First-principles data

[HSE06] SiGe (Pm): calculated band gap = 1.06 eV; vs measured: Si0.5Ge0.5 (alloy, amorphous): optical gap 1.43 eV (film, hydrogenated a-Si,Ge:H, about 50 at.% Ge, magnetron sputtered, Tauc plot)
[PW91] Cd3SeTe2 (P3m1), (11-20) surface plane, 8.9-Å-thick slab: conduction band minimum below the vacuum level = 3.91 eV
[PBE+D3(BJ)] Hf4ZrS10 (C2/m), free-standing 2D crystal, 1-layer-thick film: conduction band minimum below the vacuum level = 5.19 eV
[GGA-PBEsol] rock-salt ZrC: density of states within about 0.4 eV of the Fermi energy = 0.159 states/eV per atom, Voigt–Reuss–Hill shear modulus = 170.8 GPa, E_Hill = 413.4 GPa, c11 = 497.6 GPa, c12 = 107.4 GPa, c44 = 156.4 GPa; vs measured: shear modulus 163.5 GPa (isotropic average), Young's modulus 410 GPa (cubic), C11 472 GPa (rock salt, single crystal), C12 98.7 GPa (single crystal, 298 K, carbon-deficient, ZrC0.89 to ZrC0.94), C44 159 GPa (rock salt, single crystal)
[r2SCAN+rVV10] AgInCuSn (Pmn21): density of states within about 0.2 eV of the Fermi energy = 0.337 states/eV per atom
[LDA] CsBi2 (Fd-3m), magnesium replacing bismuth, 1-in-16 replacement: density of states within about 0.4 eV of the Fermi energy = 0.443 states/eV per atom
[GGA-PBEsol] AuGaAl (R-3m), (11-20) surface, 8.5 Å film (remark: doubtful): density of states within about 0.2 eV of the Fermi energy = 0.429 states/eV per atom
[GGA-PBE] IrCuAl4 (I422), (100) surface, 12.1 Å film: calculated band gap = 0.00 eV
[r²SCAN] InGaS3 (C2/m), (100) surface plane, 8.0-Å-thick slab: conduction band minimum below the vacuum level = 5.11 eV
[r²SCAN] RuPdZnPb (P4mm), neutral palladium-on-zinc antisite defect, 32-atom supercell: density of states within about 0.4 eV of the Fermi energy = 0.485 states/eV per atom
[HSE06] Al2TeSe (R3m), free-standing 2D crystal, 2 monolayers: calculated band gap = 2.10 eV
[PBE+D3] SrHBr (P4/nmm), (100) surface plane, 10.5-Å-thick slab: ionization potential = 5.43 eV
[GGA-PBEsol] MnFe2Ni5 (Cmmm), Al substituting for Fe (site 1 of 2), 25% Al: density of states within about 0.4 eV of the Fermi energy = 0.969 states/eV per atom, spin polarization P close to the Fermi level = -17.80 %, net magnetic moment of the simulation cell (spin only) = 18.24 μ_B, maximum site-projected spin moment = 2.796 μ_B
[MACE-MPA-0+D3(BJ) (machine-learned potential)] Cs2Nb2I3Br3 (Amm2), chlorine replacing iodine (5-fold site), 1-in-9 replacement: energy of substitution = -0.67 eV
[LDA] CdHg2Zn2Te5 (Cm): V/N = 30.5 Å³ per atom
[PBE0] In2PAs (Pmn2_1): calculated band gap = 1.36 eV
[GGA-PBE] Ta (Im-3m), (111) surface, 4.8 Å film (remark: doubtful): density of states within about 0.2 eV of the Fermi energy = 0.916 states/eV per atom
[GGA-PBE] WFeCo2P2 (Pmn2_1), (100) surface plane, 7.2-Å-thick slab: density of states within about 0.2 eV of the Fermi energy = 0.998 states/eV per atom, spin polarization P close to the Fermi level = -16.34 %, maximum site-projected spin moment = 2.064 μ_B
[GGA-PBE] GeSi11 (P3m1), neutral silicon-on-germanium antisite defect, supercell size: 48 atoms, chemical potential limit: Si-rich (remark: doubtful: it includes the strain energy of another functional's geometry): E_form = 0.26 eV
[PBE+D3] chalcopyrite CuAlS2 (I-42d): calculated Eg^dir = 1.589 eV; vs measured: band gap 3.49 eV (300 K, optical)
[LDA] epsilon-FeSi-type NiSi, (001) surface plane, 4.5-Å-thick slab: work function φ = 4.88 eV; vs measured: NiSi (Pnma): work function 4.82 eV
[PET-OMat-S (machine-learned potential)] TiRu2Al (P4/mmm), neutral Ru-on-Al antisite, 32-atom cell, from the pure elements: E_form = 2.40 eV
[GGA-PBEsol] BiSb3Se4Te2, neutral selenium monovacancy (site 1 of 4) in a sheet, 20-atom supercell: conduction band minimum below the vacuum level = 4.59 eV
[GGA-PBEsol] CdO, (001)-oriented film, thickness ≈ 12 Å, Zn substituted for the outermost Cd (remark: doubtful): work function φ = 5.91 eV